compound; space group; theory; shear modulus G [GPa]; Young's modulus E [GPa]; Poisson's ratio σ; D_calc [g/cm^3]; bulk modulus [GPa]; A_U; lab value
AsNiO6V; P-31c; r2SCAN+U; 80.5; 208; 0.29; 5.25; 157; 0.43; -
KSSbSe; P-1; r2SCAN+rVV10; 8.8; 23.0; 0.31; 3.71; 18.4; 5.9; -
Ba4Ag4Si2Te9; Pbam; r2SCAN+rVV10; 19.9; 50.9; 0.28; 6.01; 39.0; 0.10; -
Ga2Mg; P63/mmc; r2SCAN; 16.2; 44.7; 0.38; 4.94; 60.3; 8.4; -
LaPd6In; P4/mmm; r2SCAN; 43.7; 118; 0.35; 10.7; 134; 0.48; -
CrNbO4; C2/m; r2SCAN+U; 72.9; 192; 0.32; 4.62; 178; 1.1; "CrNbO4 (alloy, P42/mnm): bulk modulus 180 GPa; CrNbO4 (alloy, P42/mnm): shear modulus 100 GPa, Young's modulus 253 GPa"
Br6Rb2V; Immm; r2SCAN+U+rVV10; 7.7; 20.1; 0.31; 4.22; 18.0; 2.7; -
FeNi3Ga2; P-3m1; r2SCAN; 36.6; 103; 0.41; 8.77; 182; 77; -
Ba3Au4Zn7; C2/m; r2SCAN; 17.2; 45.8; 0.33; 8.53; 39.6; 1.9; -
Au4NiSc5; P4/mmm; r2SCAN; 40.7; 109; 0.34; 9.55; 116; 0.24; -
YCo2B6; Immm; r2SCAN; 150; 373; 0.24; 5.72; 240; 0.38; -
BaMgSr14; Amm2; r2SCAN; 5.5; 14.4; 0.30; 2.64; 11.9; 0.81; -
MnTi3S6; R-3; r2SCAN; 44.2; 105; 0.19; 3.54; 55.2; 0.37; -
Al2Mg2S2Se3; P-3m1; r2SCAN+rVV10; 23.6; 59.5; 0.26; 3.39; 38.1; 1.6; -
Mg3MnSe4; P-43m; r2SCAN+rVV10; 16.4; 44.4; 0.36; 3.57; 51.9; 1.2; -
ZnC2O4·4H2O; P3121; r2SCAN+rVV10; 5.4; 14.9; 0.38; 2.11; 19.8; 0.81; -
CoRu3; P63/mmc; r2SCAN; 155; 395; 0.27; 11.8; 289; 0.11; -
Ag2CuO4Rh; P2/m; r2SCAN; 38.4; 106; 0.39; 7.57; 149; 4.9; -
GeMoO6Sc; P42nm; r2SCAN+U; 114; 293; 0.29; 5.31; 232; 0.97; -
Ba8SrB6N12; Pm-3m; r2SCAN; 28.8; 75.6; 0.31; 4.65; 67.8; 0.54; -
Co4Nb4Si7; I4/mmm; r2SCAN; 139; 347; 0.25; 6.92; 227; 0.04; -
Ba2MoO6Ti; I4/mmm; r2SCAN+U; 92.9; 237; 0.28; 6.47; 176; 0.24; -
F6LiTiTl; P312; r2SCAN; 12.6; 33.3; 0.32; 4.37; 31.2; 1.0; -
AsCuPdSe2; Cmc21; r2SCAN; 30.0; 81.3; 0.35; 6.81; 92.2; 0.73; -